1. Ca4AlGa3O10 (Fmm2): MACE-MPA-0 (machine-learned potential) volume per atom 13 Å³ per atom
2. MgAg2SnS4 (P-42m): SevenNet-l3i5 (machine-learned potential) volume per atom 25 Å³ per atom
3. Ba4CaSe5 (R-3m): LDA volume per atom 32 Å³ per atom
4. BaIn2 (Imma): SevenNet-l3i5 (machine-learned potential) volume per atom 34 Å³ per atom
5. TiMo3C2P2 (P3m1): MACE-MPA-0 (machine-learned potential) volume per atom 12 Å³ per atom
6. hexagonal-diamond germanium (P63/mmc): Tersoff (force field) volume per atom 23 Å³ per atom [observed: Ge (Fd-3m): volume 22.63 Å³/atom (298 K, diffraction)]
7. aluminum telluride (I41md): PBEsol volume per atom 35 Å³ per atom
8. MgMn2Au2Sn (Imm2): r²SCAN+rVV10 (remark: not the ground state) volume per atom 19 Å³ per atom
9. MgGeSb2O8 (C2/m): vdW-DF-cx volume per atom 13 Å³ per atom
10. KTaAs2 (I-42d), biaxial ε∥ = +0.8%, (001) plane: PET-OMat-S (machine-learned potential) volume per atom 35 Å³ per atom
11. YTl2InCl6 (R3): mBEEF volume per atom 35 Å³ per atom
12. CuMgPtSb (F-43m): r2SCAN volume per atom 17 Å³ per atom
13. LaRu2Al2B (P4/mmm): r2SCAN volume per atom 17 Å³ per atom [observed: volume 16.73 Å³/atom (295 K, diffraction)]
14. ScGaO3 (Pcca): MACE-MPA-0+D3(BJ) (machine-learned potential) volume per atom 12 Å³ per atom
15. Cd2MgS2Te (P3m1): PBEsol volume per atom 27 Å³ per atom
16. In2Al3PAs4 (I-4m2), at 8 gigapascals: r²SCAN+D3(BJ) volume per atom 22 Å³ per atom
17. TiNi5Al4 (P4/mmm): HISS+SOC volume per atom 12 Å³ per atom
18. LiSrP (P-6m2): r2SCAN volume per atom 23 Å³ per atom
19. ScInN2 (R3m), biaxial ε∥ = -1%, (0001) plane: LDA volume per atom 14 Å³ per atom
20. Co2NiSi6 (P-3m1): HSE06 volume per atom 12 Å³ per atom
21. LaHgPO (P4/nmm): SCAN+rVV10 volume per atom 20 Å³ per atom
22. PtAgCu2 (I4/mmm): PET-MAD-S 1.6 (machine-learned potential) volume per atom 14 Å³ per atom
23. Sn2Y2Cu2As3P (Cm): HISS volume per atom 23 Å³ per atom
24. Pt6MgAl (Fm-3m): r²SCAN-L volume per atom 15 Å³ per atom